First-principles data

DFT (r2SCAN) gives a neutral Al vacancy (site 1 of 3) in Ag3ZnAl6 in P-3m1 (40-atom cell) a density of states within about 0.4 eV of the Fermi level of 0.330 states/eV per atom. DFT (PBEsol) gives a (110)-oriented surface of tetragonal Ti5RuFe4 in P4/mmm, No. 123 (d_slab = 4.2 Å) a surface energy of 2.67 J/m². r2SCAN+rVV10 gives a (10-11)-oriented surface of trigonal BaBi2O6 in P-31m, No. 162 (d_slab = 14.8 Å) an ionization potential of 6.90 eV. r2SCAN+D3(BJ) predicts that orthorhombic Sr2CaAu in Pnma, No. 62 has a density of states within about 0.4 eV of the Fermi level of 0.881 states/eV per atom. DFT (r2SCAN) gives a neutral Cu-on-Cr antisite in CrCu7 in Fm-3m (32-atom cell) a density of states within about 0.4 eV of the Fermi level of 0.322 states/eV per atom, a spin polarisation near the Fermi level of -7.82 %, a net spin moment of the cell of 12.63 μB and a largest spin moment on one atom of 3.556 μB. r2SCAN+D3(BJ) predicts that Si at the Se position (6-fold site) in rhombohedral Sb2Se2Te in R3m, No. 160 (1 out of 14) has a lattice constant a of 4.089 Å, a lattice constant c of 29.54 Å, a mean distance from the doped site to its 6 nearest neighbours of 2.816 Å and a change in volume per atom of -1.239 %. r2SCAN+rVV10 gives the (110) surface of MnCo4 in I4/m (3.9 Å film) a density of states within about 0.2 eV of the Fermi level of 0.675 states/eV per atom, a spin polarisation near the Fermi level of -65.06 % and a largest spin moment on one atom of 3.549 μB. DFT (r2SCAN) predicts that the (100) surface of K3H2F in Immm (7.7 Å film) has an electron affinity of 0.40 eV. HISS predicts that orthorhombic PdSnS in Pca21, No. 29 has a calculated band gap of 0.44 eV. DFT-LDA gives Ag at the Pd position in cubic TiPdZn2 in F-43m, No. 216 (1 out of 8) (remark: doubtful: it includes the strain energy of another functional's geometry) a substitution energy of 1.24 eV. hybrid DFT (HSE06) predicts that a (10-10)-oriented surface of rhombohedral Sc4RhPd2Ga in R-3m, No. 166 (d_slab = 4.0 Å) (remark: doubtful: it includes the strain energy of another functional's geometry) has a surface energy of 1.49 J/m². BLYP predicts that Ca substituting for Y in La2YAlO6 in R-3 (1 in 4) (remark: doubtful) has a net spin moment of the cell of 0.230 μB and a largest spin moment on one atom of 0.011 μB. DFT (PBEsol) predicts that hexagonal Pd6Sn2Si in P-62m, No. 189 has a density of states within about 0.2 eV of the Fermi level of 0.235 states/eV per atom, a shear modulus (Hill average) of 51.96 GPa, a Young's modulus (Hill average) of 141.3 GPa, an elastic constant C11 of 245.1 GPa, an elastic constant C12 of 140.4 GPa and an elastic constant C13 of 144.9 GPa. hybrid DFT (HSE06) predicts that the (010) surface of CoZnSn in Ama2 (8.1 Å film) has a work function of 4.29 eV. Experimentally, CuBS2 (I-42d) has an optical gap of 3.61 eV (at an unstated temperature, by diffuse reflectance, on a powder). hybrid DFT (HSE06) predicts that tetragonal CuBS2 in I-42d, No. 122 has a calculated widest gap near the Fermi level of 2.785 eV and a calculated gap between filled and empty levels of 2.785 eV. DFT (PBEsol) gives the (001) surface of α-GaBr2 in Pnna (15.0 Å film) an electron affinity of 3.92 eV. HSE12s predicts that Ni at the Co position in cubic TaCo2Al in Fm-3m, No. 225 (1 out of 16) has a density of states within about 0.4 eV of the Fermi level of 0.249 states/eV per atom, a spin polarisation near the Fermi level of -16.70 %, a net spin moment of the cell of 19.79 μB and a largest spin moment on one atom of 1.745 μB. HISS gives a neutral Hf-on-vanadium antisite defect in monoclinic HfTiV8Si6 in C2, No. 5 (32-atom simulation cell) a density of states within about 0.4 eV of the Fermi level of 0.468 states/eV per atom. PBEsol+DMFT predicts that a neutral Bi vacancy defect (site 3 of 3) in monoclinic LaBi3Fe4O12 in Pm, No. 6 (40-atom simulation cell) has a largest lasting moment of a d shell in the paramagnet of 4.415 μB and a largest instantaneous moment of a d shell of 4.484 μB. DFT (r2SCAN) predicts that Zr at the Ir position in D019 MoIr3 (with 5.56% zirconium) has a lattice constant a of 5.531 Å, a lattice constant c of 4.421 Å, a mean distance from the doped site to its 12 nearest neighbours of 2.784 Å and a change in volume per atom of 1.863 %. HSEsol gives rhombohedral Ti3MoC4 in R-3m, No. 166 a density of states within about 0.2 eV of the Fermi level of 0.190 states/eV per atom. r2SCAN+rVV10 predicts that monoclinic FeCoTe4 in P2/m, No. 10 has a formation energy of -0.10 eV per atom. hybrid DFT (HSE06) gives C at the N position in tetragonal YZr4N4 in I4/m, No. 87 (1 out of 16) a density of states within about 0.4 eV of the Fermi level of 0.267 states/eV per atom. BEEF-vdW gives a neutral Se vacancy (site 7 of 8) in TiSn2PtSe8 in P3m1 (36-atom cell, from the pure elements) (remark: doubtful: it includes the strain energy of another functional's geometry) a formation energy of 0.85 eV. vdW-DF-cx predicts that monoclinic BaPdO3 in C2/m, No. 12 has a calculated band gap of 1.32 eV. hybrid DFT (HSE06) gives a neutral Ga vacancy (7-fold site) in Ni3Ga7 in Im-3m (40-atom cell, Ga-rich) (remark: doubtful: it includes the strain energy of another functional's geometry) a formation energy of 2.03 eV. DFT (r2SCAN) predicts that a neutral P vacancy in ThRu4P12 in Im-3 (34-atom cell, from the pure elements) has a formation energy of 3.63 eV. HSEsol gives a (100)-oriented surface of tetragonal YbRu2Ge2 in I4/mmm, No. 139 (d_slab = 10.5 Å) a calculated band gap of 0.00 eV. r2SCAN+SOC gives a (110)-oriented surface of cubic MgZrPdCu in F-43m, No. 216 (d_slab = 13.6 Å) (remark: doubtful: it includes the strain energy of another functional's geometry) a surface energy of 1.47 J/m². TM gives Nb substituting for Ir in IrO2 in P42/mnm (1 in 8) a density of states within about 0.4 eV of the Fermi level of 0.416 states/eV per atom. DFT (PBEsol) predicts that a (001)-oriented surface of monoclinic Ti2Pd5 in C2/c, No. 15 (d_slab = 3.5 Å) has a density of states within about 0.2 eV of the Fermi level of 0.910 states/eV per atom. r2SCAN+D3(BJ)-ATM gives Se at the P position in tetragonal In2Al2PAs3 in P-4m2, No. 115 (1 out of 4) a calculated widest gap near the Fermi level of 1.266 eV and a calculated gap between filled and empty levels of 0.000 eV.